Crystal  Symmetry  System  Method  Remark  Result  measured
CsCl-type RuGa  -  +1.5% (001) biaxial strain  HSEsol  -  theoretical band gap 0.0 eV  -
Sn₂MnSe₃S₃  Cm, monoclinic  under biaxial strain of +1.5% in the (001) plane, other dimensions fixed  r²SCAN+rVV10  -  largest spin moment on one atom 3.399 μB  -
CO₂  P4₂/mnm, tetragonal  under 0.5 GPa  SevenNet-l3i5+D3(BJ) (machine-learned potential)  -  volume 14 Å³ per atom  CO2 (Pa-3) at ambient pressure: volume 14.82 Å³/atom (150 K, diffraction)
Mo3Te4  R-3  -  DFT-HSE06  -  volume 26 Å³ per atom  volume 24.94 Å³/atom (293 K, diffraction)
TaMnNi₅Rh  Pmmm, orthorhombic  uniaxial [010] strain of +0.8%  MS1  -  volume 12 Å³ per atom  -
Ga₇AlTe₂Se₆  P3m1, trigonal  under 2 GPa  HSE06+D3  -  volume 25 Å³ per atom  -
Sc₂Pd₄ZnIn  R3̄m, rhombohedral  -  DFT-PBEsol  -  volume 16 Å³ per atom  -
TiVFeCo  F4̄3m, cubic  +0.8% (001) biaxial strain  MACE-MPA-0 (machine-learned potential)  -  energy relative to the unstrained cell 0.741 meV/atom; mean in-plane stress, positive in tension 1.228 GPa  -
HfMoPtS6  Cm  -  r²SCAN+rVV10  -  theoretical band gap 0.0 eV  -
Ba3GeO  Pm-3m  -  DFT (LDA)  -  lowest optical phonon at the zone centre (negative if imaginary) 16.06 cm⁻¹  -
Au₂NiSn  P4/mmm, tetragonal  -  HSE12s  without LO-TO splitting  highest zone-center phonon 177 cm⁻¹  -
Cu₂AlGaSSe₃  P1, triclinic  -  DFT-PBEsol  -  formation energy -0.6 eV per atom  -
Li₂TeI₆  R3̄, rhombohedral  -  r²SCAN+D3(BJ)  -  hole mass (harmonic mean over directions) 1.309 m_e; shear modulus (Hill average) 8.62 GPa; Young's modulus (Hill average) 21.45 GPa; elastic constant C11 34.55 GPa; elastic constant C12 8.92 GPa  -
XeC₂O₄F₂  C2/m, monoclinic  under biaxial strain of -4.5% in the (100) plane, other dimensions fixed  r²SCAN+D3(BJ)  -  theoretical band gap 3.8 eV  -
HfIrPd  Cmcm, orthorhombic  -  DFT-HSE06  -  volume 17 Å³ per atom  -
Hf4NbVSe6Te6  P1  -  r²SCAN+rVV10  -  density of states within about 0.4 eV of the Fermi level 0.293 states/eV per atom; spin polarisation near the Fermi level 33.28 %; largest spin moment on one atom 1.968 μB  -
MnAg3Se4  I-42m  spins ferromagnetic  DFT-HSE06  -  theoretical band gap 0.0 eV  -
LiNbS3  R-3  -  SCAN+rVV10  -  formation energy -1.2 eV per atom  -
delta-K₃AlF₆  -  +1% (001) biaxial strain  HSEsol  -  theoretical band gap 8.3 eV  -
TiMo2Si3Ge3  C2  +2.4% uniaxial strain along [010]  DFT-r2SCAN  -  density of states within about 0.2 eV of the Fermi level 0.334 states/eV per atom; energy relative to the unstrained cell 7.228 meV/atom; uniaxial stress, positive in tension 6.480 GPa  -
ZrTa₃C₂  C2/m, monoclinic  -  rev-vdW-DF2  -  density of states within about 0.4 eV of the Fermi level 0.519 states/eV per atom  -
WCr10  C2/m  -0.5% biaxial strain in the (010) plane  DFT-PBEsol  -  density of states within about 0.4 eV of the Fermi level 0.760 states/eV per atom; energy relative to the unstrained cell 1.055 meV/atom; mean in-plane stress, positive in tension -3.022 GPa  -
Nb₂Ru₃Sn₂  R3m, rhombohedral  -  DFT-HSE06  -  theoretical band gap 0.7 eV  -
Cd₂HgZn₂Te₅  R3m, rhombohedral  -  DFT-HSE06  -  theoretical smallest direct gap 1.117 eV  -